Computed values

compound, space group, method, remark, result, measured
Zn4CoO5, P3m1, r²SCAN+U, -, largest site-resolved magnetic moment 2.46 Bohr magnetons; magnetic polarization J 0.00 T; E(lowest non-FM order) − E(FM) -45 meV per magnetic atom, -
TlCoCl4, "P1, #1", r²SCAN+U, the magnetic order is undecided, largest site-resolved magnetic moment 2.57 Bohr magnetons; magnetic polarization J 0.19 T; abs((N_↑ − N_↓)/(N_↑ + N_↓)) at EF 10 %; E(lowest non-FM order) − E(FM) 2 meV per magnetic atom, -
Gd3GaS6, Cmc21, PBE, -, largest site-resolved magnetic moment 6.89 Bohr magnetons; magnetic polarization J 0.00 T; E(lowest non-FM order) − E(FM) -3 meV per magnetic atom, -
SrV2F6, "P-31m, #162", r²SCAN+U, -, largest site-resolved magnetic moment 2.27 Bohr magnetons; magnetic polarization J 0.00 T; E(lowest non-FM order) − E(FM) -26 meV per magnetic atom, -
Cs2KCrBr6, P21/c, PBE, -, largest site-resolved magnetic moment 2.80 Bohr magnetons; magnetic polarization J 0.00 T; E(lowest non-FM order) − E(FM) -1 meV per magnetic atom, -
manganese dioxide (MnO2), "I4_1/amd, #141", r²SCAN+U, -, largest site-resolved magnetic moment 2.54 Bohr magnetons; magnetic polarization J 0.00 T; E(lowest non-FM order) − E(FM) -27 meV per magnetic atom, "MnO2 (rutile, P42/mnm): ordered moment 2.34 μB (for Mn, neutron scattering)"
Ta4MnFeB4, P4/mnc, r2SCAN, -, largest site-resolved magnetic moment 2.16 Bohr magnetons; magnetic polarization J 0.00 T; abs((N_↑ − N_↓)/(N_↑ + N_↓)) at EF 0.0 %; E(lowest non-FM order) − E(FM) -29.2 meV per magnetic atom, -
Co6Fe3Ge3O16, "R3m, #160", r²SCAN+U, the magnetic order is undecided, largest site-resolved magnetic moment 3.92 Bohr magnetons; magnetic polarization J 0.88 T; E(lowest non-FM order) − E(FM) -68 meV per magnetic atom, -
AgCrP2Se6, "C2, #5", PBE, -, largest site-resolved magnetic moment 2.78 Bohr magnetons; magnetic polarization J 0.13 T; E(lowest non-FM order) − E(FM) 0.0 meV per magnetic atom, -
Na2Bi2Fe3F17, "P-1, #2", r²SCAN+rVV10, -, largest site-resolved magnetic moment 3.97 Bohr magnetons; magnetic polarization J 0.00 T; E(lowest non-FM order) − E(FM) -160 meV per magnetic atom, -
MnVO3, "Cc, #9", r²SCAN+rVV10, -, largest site-resolved magnetic moment 3.74 Bohr magnetons; magnetic polarization J 1.39 T; abs((N_↑ − N_↓)/(N_↑ + N_↓)) at EF 100 %; E(lowest non-FM order) − E(FM) 11 meV per magnetic atom, -
Sr2CoMnO5, Cm, r2SCAN, -, largest site-resolved magnetic moment 2.39 Bohr magnetons; magnetic polarization J 0.00 T; E(lowest non-FM order) − E(FM) -5 meV per magnetic atom, -
Rb5Ni4O9, "Imm2, #44", r2SCAN, the magnetic order is undecided, largest site-resolved magnetic moment 0.93 Bohr magnetons; magnetic polarization J 0.16 T; E(lowest non-FM order) − E(FM) 0.0 meV per magnetic atom, -
RbCrF3, "I4/mcm, #140", PBE, -, largest site-resolved magnetic moment 3.02 Bohr magnetons; magnetic polarization J 0.00 T; E(lowest non-FM order) − E(FM) -15 meV per magnetic atom, -
Fe2NiSi6, "Cmmm, #65", r2SCAN, -, largest site-resolved magnetic moment 1.05 Bohr magnetons; magnetic polarization J 0.00 T; abs((N_↑ − N_↓)/(N_↑ + N_↓)) at EF 0.0 %; E(lowest non-FM order) − E(FM) -8 meV per magnetic atom, -
Li5Co3O8, "R-3m, #166", r2SCAN, the magnetic order is undecided, largest site-resolved magnetic moment 0.47 Bohr magnetons; magnetic polarization J 0.19 T; abs((N_↑ − N_↓)/(N_↑ + N_↓)) at EF 100 %; E(lowest non-FM order) − E(FM) 1 meV per magnetic atom, -
molybdenum pentoxide (Mo2O5), "C2/c, #15", HSE06, -, largest site-resolved magnetic moment 1.39 Bohr magnetons; magnetic polarization J 0.00 T, -
Na2NiFe2O5, "P2_1/m, #11", r²SCAN+U, the magnetic order is undecided, largest site-resolved magnetic moment 4.02 Bohr magnetons; magnetic polarization J 0.23 T; E(lowest non-FM order) − E(FM) -42 meV per magnetic atom, -
AuCrSe2, "R3m, #160", r²SCAN+rVV10, -, largest site-resolved magnetic moment 2.91 Bohr magnetons; magnetic polarization J 0.00 T; E(lowest non-FM order) − E(FM) -4 meV per magnetic atom, -
Rb2NiF4, "I4/mmm, #139", r²SCAN+rVV10, -, largest site-resolved magnetic moment 1.69 Bohr magnetons; magnetic polarization J 0.00 T; E(lowest non-FM order) − E(FM) -74 meV per magnetic atom, -
cobalt dioxide (CoO2), "P-31m, #162", r²SCAN+rVV10, -, largest site-resolved magnetic moment 0.45 Bohr magnetons; magnetic polarization J 0.47 T; abs((N_↑ − N_↓)/(N_↑ + N_↓)) at EF 100 %; E(lowest non-FM order) − E(FM) 54 meV per magnetic atom, -
Cr2WO6, "P312, #149", r²SCAN+U, -, largest site-resolved magnetic moment 2.50 Bohr magnetons; magnetic polarization J 0.76 T; E(lowest non-FM order) − E(FM) 6.5 meV per magnetic atom, "Cr2WO6 (P42/mnm): ordered moment 2.14 μB (for Cr, 4.2 K)"
Cr3TcO8, "Cmmm, #65", r2SCAN, -, largest site-resolved magnetic moment 2.09 Bohr magnetons; magnetic polarization J 0.88 T; abs((N_↑ − N_↓)/(N_↑ + N_↓)) at EF 100 %; E(lowest non-FM order) − E(FM) 52 meV per magnetic atom, -
NaFe3H6, "C2/m, #12", r2SCAN, the magnetic order is undecided, largest site-resolved magnetic moment 1.97 Bohr magnetons; magnetic polarization J 0.79 T; abs((N_↑ − N_↓)/(N_↑ + N_↓)) at EF 7 %; E(lowest non-FM order) − E(FM) 0.0 meV per magnetic atom, -
GdPtSb, "P6_3mc, #186", r2SCAN, -, largest site-resolved magnetic moment 7.04 Bohr magnetons; magnetic polarization J 1.19 T; abs((N_↑ − N_↓)/(N_↑ + N_↓)) at EF 58 %; E(lowest non-FM order) − E(FM) 0.0 meV per magnetic atom, -
U3ON2S3, "Pmmn, #59", r²SCAN+rVV10, the magnetic order is undecided, largest site-resolved magnetic moment 1.43 Bohr magnetons; magnetic polarization J 0.33 T; abs((N_↑ − N_↓)/(N_↑ + N_↓)) at EF 100 %; E(lowest non-FM order) − E(FM) 4 meV per magnetic atom, -
ReMn6Ir6, P4/mmm, r2SCAN, -, largest site-resolved magnetic moment 3.62 Bohr magnetons; magnetic polarization J 0.00 T; abs((N_↑ − N_↓)/(N_↑ + N_↓)) at EF 0.0 %; E(lowest non-FM order) − E(FM) -365 meV per magnetic atom, -
Fe3CoB2, Cmcm, r2SCAN, -, largest site-resolved magnetic moment 2.54 Bohr magnetons; magnetic polarization J 1.77 T; abs((N_↑ − N_↓)/(N_↑ + N_↓)) at EF 33 %; E(lowest non-FM order) − E(FM) 127.1 meV per magnetic atom, -
RbCuF3, I4/mcm, r2SCAN, -, largest site-resolved magnetic moment 0.72 Bohr magnetons; magnetic polarization J 0.00 T; E(lowest non-FM order) − E(FM) -59 meV per magnetic atom, -
Mn5As2O12, "R-3, #148", r2SCAN, -, largest site-resolved magnetic moment 4.17 Bohr magnetons; magnetic polarization J 0.00 T; E(lowest non-FM order) − E(FM) -69 meV per magnetic atom, -
U2B2N, P-6m2, r2SCAN, -, largest site-resolved magnetic moment 1.13 Bohr magnetons; magnetic polarization J 0.53 T; abs((N_↑ − N_↓)/(N_↑ + N_↓)) at EF 49 %; E(lowest non-FM order) − E(FM) 5 meV per magnetic atom, -
LiFe2OF5, "I4_1md, #109", r²SCAN+U, -, largest site-resolved magnetic moment 4.05 Bohr magnetons; magnetic polarization J 0.00 T; E(lowest non-FM order) − E(FM) -106 meV per magnetic atom, -